First-principles data

* AgHf2N (space group #63): HSE calculated band gap 0.00 eV
* YRbS2 (space group #166), start: r²SCAN: GW (G0W0@r²SCAN) calculated band gap 4.06 eV; vs expt.: YRbS2 (R-3m): band gap 4.04 eV (doped, band edge in photoluminescence excitation)
* InBa3N (space group #12): r²SCAN calculated band gap 0.00 eV
* PtNi2LaB (space group #74): r²SCAN calculated band gap 0.00 eV
* Nd2SiS (space group #141): HSE (remark: 4f levels left out) calculated band gap 0.00 eV
* Al20FeY11O48 (space group #22): HSE calculated band gap 3.65 eV
* ScBi3O6 (space group #206): DD-r²SCANH with spin-orbit coupling calculated band gap 3.29 eV
* Cu2GeTe3 (space group #9): HSE calculated band gap 0.18 eV
* AuMg4Ca7O12 (space group #8): PBE0 calculated band gap 2.96 eV
* ZnBeSi2As4 (space group #82): DD-r²SCANH with spin-orbit coupling calculated band gap 1.75 eV
* SrSiF6 (space group #225): HSE calculated band gap 9.36 eV
* BaErCuS3 (space group Cmcm): DD-r²SCANH (remark: 4f levels left out) calculated band gap 2.42 eV
* SnCdAsP (space group #24): HSE06+D3 calculated band gap 0.91 eV
* BaSeO4 (space group #88): HSE calculated band gap 5.98 eV
* Ir4Si5 (space group #11): r²SCAN+rVV10 calculated band gap 0.00 eV
* TiCaGeO5 (space group #15): DD-r²SCANH with spin-orbit coupling calculated band gap 5.39 eV
* Ti3PtBa4O12 (space group #156): HSE calculated band gap 2.54 eV
* LiNbO3-type ZnSnO3 (space group R3c): evGW0 calculated band gap 3.86 eV; vs expt.: band gap 3.4 eV
* Cu2Ga2Se3S (space group C2): HSE calculated band gap 1.55 eV; vs expt.: CuGaS0.5Se1.5 (alloy, I-42d): optical gap 1.67 eV (absorption)
* CuGePS (space group Pca21): DD-r²SCANH with spin-orbit coupling calculated band gap 1.09 eV
* MoPt15Se16 (space group #42): r²SCAN calculated band gap 0.00 eV
* MnTaO4 (space group P-1): r²SCANh calculated band gap 2.36 eV
* V2BaO6 (space group #21): DD-r²SCANH with spin-orbit coupling calculated band gap 5.62 eV
* ThP (space group Fm-3m): GGA-PBEsol calculated band gap 0.00 eV; vs expt.: band gap 0 eV (rocksalt, metallic, no gap)
* AlCo3Si5 (space group #44): r²SCAN calculated band gap 0.00 eV
* Be8FeSi7As12P4 (space group #1): r²SCAN calculated band gap 0.00 eV
* ordered Mg0.5Cd0.5S (space group #26): HSE calculated band gap 3.29 eV
* AlSiP3 (space group #62): HSE calculated band gap 0.85 eV
* Ba8Ta7WO16N8 (space group P4mm): HSE calculated band gap 0.88 eV
* Gd2Hg (space group Pnma): r²SCAN+rVV10 calculated band gap 0.00 eV
* In3CuSb2Te2 (space group #5): HSE calculated band gap 0.57 eV
* CdRb2SiSe4 (space group #121): HSE calculated band gap 3.43 eV